Computed values

K2SbNbO6 [Fm-3m] by RPBE => mean atomic volume 13 Å3/atom
orthorhombic lithium magnesium nitride, (001)-oriented surface, 5.0 Å film by PBE (remark: doubtful: it includes the strain energy of another functional's geometry) => surface formation energy 1.8 J/m^2
iron pyrite (FeS2), (001)-oriented surface, 10.7 Å film by PW91 (remark: doubtful) => calculated lowest direct bandgap 0.705 eV
ordered Sn0.25Si0.25Ge0.5 [C2/m, no. 12], (100)-oriented surface, 20.5 Å film, hydrogen-capped by HSE06 => IP 4.6 eV
monoclinic GaAlO3 by PBE => calculated VBM–CBM gap 3.0 eV [experimental value: GaAlO3 (alloy, R-3c): band gap 6.45 eV (film, XPS energy-loss onset)]
ordered Ga0.4Al0.6P0.8As0.2 [R3m, no. 160], (11-20)-oriented surface, 5.8 Å film by vdW-DF-C09 => electron affinity 5.0 eV
ordered Mg0.5Zn0.5O [Cm, no. 8], (010)-oriented surface, 6.5 Å film by PBE0@PBE => IP 7.6 eV
TaVO5 [P2_1/m, no. 11] by PBEsol => unit-cell parameter a 3.897 Å, b lattice parameter 3.718 Å, c-axis length 12.39 Å, crystallographic density Dx 5.768 g cm⁻³, mean nearest-neighbor separation 1.804 Å, β (conventional cell) 90.06 degrees
lanthanum hexaboride (LaB6) [Pm-3m, no. 221], neutral hydrogen at an interstitial site, 28-atom cell by PBE+D3(BJ) => density of states N(E) averaged over approximately EF ± 0.4 eV 0.123 states/eV per atom
α-quartz SiO2 [P3221], (0001) surface, 5.5 Å film by PBEsol => electron affinity 4.8 eV [experimental value: SiO2 (amorphous): electron affinity 0.9 eV (300 K, approximate)]
MgHfN2 [I-42d, no. 122], (110)-oriented surface, 8.6 Å film by PET-OMat-S (machine-learned potential) => surface formation energy 1.8 J/m^2
WMo2S6 [Cm], sheet, 1 layer by HSE06 => IP 6.2 eV
GaSc2Al3N6 [Amm2, no. 38], silicon atom occupying a nitrogen lattice site (site 4 of 6), 1 in 12 by SevenNet-0 (machine-learned potential) => energy of substitution 5.4 eV
WSSe [R3m], sheet, 3 layers by SCAN => calculated lowest direct bandgap 0.348 eV [experimental value: WSSe (alloy, P63/mmc): optical gap 1.77 eV (1 layer, micro-photoluminescence peak)]
RbMnTe2 [I-4m2, no. 119], (100)-oriented surface, 4.3 Å film by AM05 => vacuum work function 4.2 eV
titanium aluminide (TiAl) [Pmmm, no. 47], (110)-oriented surface, 9.5 Å film by MACE-MPA-0 (machine-learned potential) => surface formation energy 1.3 J/m^2